Computed values

ScBN2 (P3m1)
functional: revTPSS
hole effective mass m_h* harmonically averaged over directions: 1.125 m_0

O5TiW (#38)
functional: PBEsol
average DOS within approximately ±0.2 eV of the Fermi level: 0.089 states/eV per atom

S2SeSn3 (#164)
functional: PBE
remark: doubtful: the gap is so narrow that the bands may be crossed or inverted
theoretical minimum direct band gap: 0.026 eV

AgLiSe (#129)
functional: PBE
mean atomic volume: 18.4 Å³ per atom

AlCNa3Se (#46)
functional: MACE-MPA-0 (machine-learned potential)
lowest zone-centre optic mode frequency (negative when imaginary): -82.81 cm⁻¹

O5Ta2 (#65)
functional: PET-MAD-S 1.6+D3(BJ) (machine-learned potential)
mean atomic volume: 13.7 Å³ per atom
lab value: O5Ta2 (Pmmm): volume = 12.73 Å³/atom (diffraction)

As4Mn3W2 (#194)
functional: PBE
mean atomic volume: 17.0 Å³ per atom

Al4N3P (#215)
functional: PBEsol
Hill-averaged shear modulus G_H: 82.04 GPa
VRH Young's modulus: 209.3 GPa
stiffness matrix element C11: 223.9 GPa
stiffness matrix element C12: 121.0 GPa
stiffness matrix element C44: 112.1 GPa
VRH Poisson's ratio: 0.275

Ge3Ni4Si (#11)
functional: PET-OMat-S (machine-learned potential)
remark: without LO-TO splitting
highest optical phonon frequency at Γ: 367 cm⁻¹

SnMgSiGeN4 (Cm), -1% biaxial strain in the (001) plane
functional: mBJ
theoretical energy gap: 1.82 eV

O2Se2TaV (#65)
functional: PBEsol
volumetric mass density: 7.600 g/cc
average nearest-neighbour interatomic distance: 2.167 Å
lattice parameter a: 6.578 Å
unit-cell parameter b: 8.828 Å
lattice constant c: 3.174 Å
average Ta-site bond length (4 nearest neighbors): 2.023 Å

AuBi2Sn2 (#21)
functional: SevenNet-l3i5 (machine-learned potential)
mean atomic volume: 28.3 Å³ per atom